Simulation summary

Within HSE06+D3(BJ), a neutral v$_\text{S}$ center (site 3 of 5) in ordered SnS$_{1.25}$Te$_{0.75}$ (P3m1) (cell size N$_{atoms}$ = 36) is found to have a DOS near E$_F$ (about ±0.4 eV) of 0.340 states/eV per atom.
Within vdW-DF-cx, the (100) face of CaNi$_2$Cu$_4$ (I4/mmm) (slab thickness = 9.3 Å) (remark: doubtful: it includes the strain energy of another functional's geometry) is found to have a surface energy per unit area of 1.8 J m⁻².
A neutral v$_\text{Mo}$ center (next to 2 Mo, 2 Nb and 4 Ti) in Ti$_2$NbMo$_5$ (I4/mmm) (vs. pure elements, 32 atoms/cell) was studied in AM05 (remark: doubtful: it includes the strain energy of another functional's geometry), where its E$_f$ equals 3.1 eV.
As$_3$PTe$_6$ (Cm) was studied in rVV10, where its Hill shear modulus equals 19.02 GPa, its aggregate Young's modulus Y (VRH) equals 47.72 GPa, its frequency of the highest optical mode at Γ in the computed cell equals 233.1 1/cm, its energy of mixing ΔE$_{mix}$ (reference states: As$_2$Te$_3$ and P$_2$Te$_3$, both in space group R-3m) equals -2.655 meV atom⁻¹ and its Poisson's ratio (Hill) equals 0.255.
The (110) face of Ag$_4$CuZn$_5$ (P4/mmm) (slab thickness = 8.4 Å) was studied in r2SCAN+SOC (remark: doubtful), where its DOS near E$_F$ (about ±0.2 eV) equals 0.207 states/eV per atom.
Within HSE, the (101) face of La$_3$W$_2$N$_6$ (I4/mmm) (slab thickness = 3.9 Å) is found to have a work function φ of 2.1 eV.
Within MACE-MPA-0 (machine-learned potential), CoCu2Pd6 (Immm) is found to have a speed of sound (shear waves, polycrystal) of 2.163 km s⁻¹ and an elastic-constant Debye temperature T$_D$ of 298.0 K.
Within DD-r2SCANH, a neutral v$_\text{N}$ center in Al$_3$BN$_2$P$_2$ (P-4m2) (cell size N$_{atoms}$ = 64) is found to have a calculated width of the largest electronic gap close to E$_F$ of 0.937 eV, a calculated energy gap between occupied and unoccupied states of 0.937 eV and a total spin magnetic moment of the cell of 1 μ_B.
Within HSE, the (110) face of Fe$_2$Al (I4$_1$/amd) (slab thickness = 3.8 Å) is found to have a magnetic moment per atom of 1.9 μ_B/atom.
The (10-10) face of Rb$_2$LiRhBr$_6$ (P-3m1) (slab thickness = 6.3 Å) was studied in TM, where its CBM depth below vacuum equals 3.5 eV.
Within GGA-PBEsol, a Ga$_\text{Cu}$ center in Cu$_2$SiS$_3$ (Cmc2$_1$) (sublattice concentration 1/12) is found to have a ΔE$_{sub}$ of 1.5 eV.
Within r²SCAN, a neutral v$_\text{Te}$ center (next to 1 Ga and 5 In) in In$_2$GaTe$_2$Se (I4mm) (cell size N$_{atoms}$ = 30) is found to have a DOS near E$_F$ (about ±0.4 eV) of 0.320 states/eV per atom.
As measured, bulk Mg3N2 (Ia-3) has a band gap of 2.8 eV. Within GGA-PBEsol, the (11-20) face of Mg$_3$N$_2$ (magnesium nitride) (R-3c) (slab thickness = 5.4 Å) is found to have a calculated energy gap of 0.2 eV.
Within HSE, the (010) face of BaSr$_2$FeO$_5$ (Immm) (slab thickness = 11.7 Å) (remark: doubtful: it includes the strain energy of another functional's geometry) is found to have a surface energy per unit area of 0.9 J m⁻².
Zr$_2$FeIn (P4/mmm) was studied in PBEsol+DMFT, where its maximum dynamically screened moment of a d shell in the paramagnetic state equals 0.739 μ_B, its maximum short-time (τ = 0) d-shell moment equals 1.835 μ_B and its quasiparticle mass enhancement equals 1.670.
Within rev-vdW-DF2, an Au$_\text{Nb}$ center in 2H-niobium disulphide (sublattice concentration 1/8) is found to have a DOS near E$_F$ (about ±0.4 eV) of 0.504 states/eV per atom.
Within OFR2, a neutral Se$_\text{Sb}$ center (site 2 of 2) in Sc$_5$Sb$_4$Se (Immm) (cell size N$_{atoms}$ = 30) is found to have a DOS near E$_F$ (about ±0.4 eV) of 0.362 states/eV per atom.
Po (Pm-3m) was studied in HSE, where its bulk modulus K equals 53 GPa.
Within r2SCAN+SOC, Zn substituting for Ag in AgGa2Al5 (C2/m) (1 in 4) is found to have a DOS near E$_F$ (about ±0.4 eV) of 0.321 states/eV per atom.
An Ag$_\text{Pd}$ center (site 2 of 4) in HfPd$_9$Zn$_2$ (P4/mmm) (sublattice concentration 1/36) was studied in HSE, where its DOS near E$_F$ (about ±0.4 eV) equals 0.564 states/eV per atom.
Within r2SCAN+D3(BJ)-ATM, a neutral v$_\text{Ge}$ center (10-fold site) in Ti$_5$Ge$_3$ (Fmmm) (cell size N$_{atoms}$ = 32) is found to have a DOS near E$_F$ (about ±0.4 eV) of 1.028 states/eV per atom.
Within r2SCAN-L, Au substituting for Pd (site 2 of 3) in Ba2Pd4ZnAs3 (P-4m2) (1 in 16) is found to have a DOS near E$_F$ (about ±0.4 eV) of 0.486 states/eV per atom.
Within GGA-PBEsol, a neutral Pt vacancy (site 4 of 7) in Ru5Pt7 (Cm) (36-atom cell) is found to have a DOS near E$_F$ (about ±0.4 eV) of 1.047 states/eV per atom.
Within HSE, a neutral v$_\text{Nb}$ center (next to 5 Nb and 3 Ta) in Ta$_2$Nb$_5$ (C2/m) (supercell of 28 atoms, under niobium-rich conditions) (remark: doubtful: it includes the strain energy of another functional's geometry) is found to have an E$_f$ of 3.1 eV.